| crystal | symmetry | theory | remark | result | lab value |
|---|---|---|---|---|---|
| ScVF$_{6}$ | Imma | r2SCAN+U | - | volume 18.8 Å³/atom | - |
| BaCuSi$_{2}$O$_{6}$ | P2/m | r2SCAN meta-GGA | - | volume 14.7 Å³/atom | BaCuSi2O6 (I41/acd): volume = 13.86 Å³/atom (diffraction) |
| KLiBe$_{2}$As$_{2}$ | P4mm | r2SCAN meta-GGA | - | volume 19.3 Å³/atom | - |
| MgAgSb | I-4c2 | r2SCAN meta-GGA | - | calculated band gap 0.24 eV | band gap = 0.16 eV (estimate from experiment) |
| TiFe$_{4}$B$_{8}$ | Immm | r2SCAN meta-GGA | - | density 5.65 g/cm³; energy above competing phases 111 meV/atom; cohesive energy 5.92 eV/atom; states at Fermi level 0.27 per eV per atom | - |
| Cs3(TeO3)I | R3m | r2SCAN meta-GGA | - | density 4.22 g/cm³; energy above competing phases 39 meV/atom; cohesive energy 3.38 eV/atom | - |
| ZrMnFePt$_{5}$ | P4/mmm | r2SCAN meta-GGA | - | density 15.96 g/cm³; energy above competing phases 18 meV/atom; cohesive energy 6.07 eV/atom; states at Fermi level 0.28 per eV per atom | - |
| Ni4GaGe | Pmn21 | r2SCAN meta-GGA | - | net magnetic moment 0.00 μB/atom | - |
| TeI2 | Pnma | r2SCAN+rVV10 | - | formation energy 0.08 eV/atom | - |
| CaB$_{2}$O$_{4}$ | P2$_{1}$/c | r2SCAN meta-GGA | - | energy above competing phases 28 meV/atom | - |
| Pb$_{2}$NiIrO$_{6}$ | R3m | DFT (PBE) | - | density 9.88 g/cm³; energy above competing phases 167 meV/atom; cohesive energy 4.46 eV/atom; states at Fermi level 0.49 per eV per atom | - |
| RbTiF5 | R32 | r2SCAN+U | - | net magnetic moment 0.00 μB/atom | - |
| LaSeBr | Pbca | r2SCAN+rVV10 | - | volume 31.4 Å³/atom | - |
| Ta$_{10}$Mo$_{2}$Ni$_{7}$ | Cmmm | r2SCAN meta-GGA | - | density 14.20 g/cm³; cohesive energy 6.71 eV/atom; states at Fermi level 0.87 per eV per atom | - |
| HoS2 | P21/c | DFT (PBE) | 4f levels left out | calculated least direct gap 1.13 eV | - |
| Th2Pd2In | P4/mbm | r2SCAN meta-GGA | - | net magnetic moment 0.00 μB/atom | - |